We ran DFT (PBEsol) on 2H-copper(I) aluminate and found that its average volume per atom is 9.9 Å3/atom. When it is measured, the volume is 9.99 Å³/atom (diffraction).

When Nb3B2 (P4/mbm) is calculated with r2SCAN meta-GGA, the electronic DOS in a window of about ±0.4 eV centered on the Fermi energy is 0.288 states/eV per atom.

We ran DFT (PBEsol) on Sb-site Te (TeSb) (site 1 of 2) in Al5As3Sb2 (Cm) (1/6 substitution) and found that its substitution energy E_sub is 0.32 eV.

When Se-site Sb (SbSe) (site 5 of 6) in a sheet of Pt2SSe3 (8.33% Sb-doped) is calculated with HSE06 hybrid DFT (remark: doubtful), the work function is 6.10 eV.

When a sheet of rhombohedral CrCl3 (R-3) (2 layers) is calculated with rev-vdW-DF2, the average nearest-neighbor distance ⟨dNN⟩ is 2.342 Å, the vertical distance between the top and bottom atoms is 8.419 Å and the mean layer spacing is 5.752 Å.

When the (010) Ag2GeSTe2 surface (Cmc21) (7.3 Å thin film) is calculated with HSE12s, the conduction band minimum below the vacuum level is 4.30 eV.

When the (110) La5YAg4 surface (P4/mmm) (5.3 Å thin film) is calculated with DFT (PBEsol), the specific surface energy is 0.85 J/m2.

We ran HSE06+D3(BJ) on Hf2Nb2S7Te (Cm) and found that its electronic DOS in a window of about ±0.4 eV centered on the Fermi energy is 0.364 states/eV per atom.

When the (100) LaPdMnGe2 surface (I-4m2) (4.2 Å thin film) is calculated with DFT (PBEsol), the electronic DOS in a window of about ±0.2 eV centered on the Fermi energy is 0.874 states/eV per atom, the spin polarization ratio near the Fermi energy is -14.65 % and the maximum atom-resolved spin moment is 3.326 Bohr magnetons.

When Hf6CuTe2 (P-62m) is calculated with r2SCAN meta-GGA, the formation energy per atom is -0.42 eV/atom.

When Ge-site Ga (GaGe) in Cu5Ge (R32) (1/4 substitution) is calculated with r2SCAN meta-GGA, the a is 4.456 Å, the lattice parameter c is 12.56 Å, the mean dopant–neighbour distance over the 12 closest atoms is 2.566 Å and the relative change in mean atomic volume is -0.297 %.

We ran DFT (PBEsol) on a (100) film of TiCoPtGa (about 10 Å thick, with Al for the outermost Ga) and found that its electronic DOS in a window of about ±0.2 eV centered on the Fermi energy is 0.727 states/eV per atom.

We ran r²SCAN+D3(BJ) on C3N (Cmmm) and found that its a is 4.254 Å, its b is 7.362 Å and its lattice parameter c is 6.399 Å.

When the (101) surface of Ca5Pd4Ag (P4/mmm) (3.4 Å film) is calculated with r2SCAN meta-GGA, the average nearest-neighbor distance ⟨dNN⟩ is 2.784 Å, the height difference between the highest and lowest nuclei in the film is 3.340 Å and the shortest interatomic distance d_min is 2.722 Å.

When P substituting for S in Mg2CuGaS4 (I-42m) (1 in 16) is calculated with r²SCAN+D3(BJ)-ATM, the net spin magnetization integrated over the cell is 1 Bohr magnetons and the maximum atom-resolved spin moment is 0.271 Bohr magnetons.

We ran r²SCAN+SOC on the (110) BaSr3Zn2 surface (P4mm) (8.3 Å thin film) and found that its work function is 2.66 eV.

When a neutral P vacancy (site 2 of 3) in Ga5AlP3Sb3 (Pmm2) (24-atom cell) is calculated with HSE06 hybrid DFT, the calculated occupied-unoccupied gap is 0.000 eV.

We ran Stillinger-Weber (force field) on Cd3Hg2S2Te3 (R3m) and found that its elastic stiffness constant C44 is 19.29 GPa, its ν (Hill average) is 0.312, its longitudinal wave velocity of the polycrystalline aggregate is 3.411 km s⁻¹, its aggregate shear-wave velocity VS is 1.783 km s⁻¹ and its elastic Debye temperature θD is 191.1 K.

When Te-site Si (SiTe) (next to 6 Sb) in GST124 (GeSb2Te4) (R3m) (1/28 substitution) is calculated with r²SCAN+rVV10, the a is 4.201 Å, the lattice parameter c is 42.46 Å, the mean dopant–neighbour distance over the 6 closest atoms is 2.856 Å and the relative change in mean atomic volume is -2.155 %.

We ran HSE06 hybrid DFT on NaCl-type magnesium selenide and found that its calculated largest energy gap near the Fermi level is 2.645 eV and its calculated occupied-unoccupied gap is 2.645 eV. Experimentally, MgSe (zinc blende, F-43m) has a band gap of 4.05 eV (300 K).

We ran DFT (PBEsol) on the (100) ScPdCu surface (Cmcm) (8.5 Å thin film) and found that its electronic DOS in a window of about ±0.2 eV centered on the Fermi energy is 0.653 states/eV per atom.

We ran r²SCAN+D3(BJ) on an isolated sheet of TeAsI (P21/m) (4 layers thick) and found that its cleavage energy is 0.27 J/m2.

We ran r2SCAN meta-GGA on In3FeIr4O14 (R-3m) (remark: doubtful: the cell and its end members may not have kept one structure) and found that its mixing enthalpy with respect to Fd-3m In2Ir2O7 and Fd-3m Fe2Ir2O7 is -6.327 meV atom⁻¹.

When the (001) surface of NbRhAs2 (Pnma) (12.7 Å film) is calculated with r2SCAN meta-GGA, the specific surface energy is 1.88 J/m2.